Benchmark for C12H20AuF6N4Sb (P-1)

Volume
- calculated, r2SCAN+rVV10: 9.52 Å³/atom
- expt.: 10.53 Å³/atom (200 K, diffraction)